Computed values

crystal; space group; case; theory; calculated E_gap [eV]; lab value
FeAl; Cmcm; -; r²SCAN+rVV10; 0.00; FeAl (Pm-3m): band gap 0 eV (metallic, no gap)
Mg2CdNi3Zn2; Immm; -; r²SCAN+rVV10; 0.00; -
GaBNP; Pmc21; -; HSE12; 1.61; -
NaInZrF6; P312; on the lattice of NaInTiF6; HISS; 5.71; -
scheelite CaWO4; -; +2.25% shear strain between [001] and [110]; optB88-vdW; 4.18; -
W2SO5; P4mm; +1% biaxial strain in the (110) plane; hybrid DFT (HSE06); 1.66; -
ScAg2Ga; P4/mmm; -; HSE12; 0.00; -
Au2In3; P-3m1; -; MS-PBEl; 0.00; -
Cd3Al3Sb2AsSe3; Cm; -; DFT-PBEsol; 0.67; -
ordered LiMg0.5Hg0.5F3; R3; +3% uniaxial strain along [0001], other dimensions held; hybrid DFT (HSE06); 5.01; -
Pd4PtAg4; I4/mmm; -2% uniaxial strain along [001]; DFT-PBEsol; 0.00; -
ordered Rb3Au2Br0.5Cl0.5; I4/mmm; -; DFT (r2SCAN); 1.25; -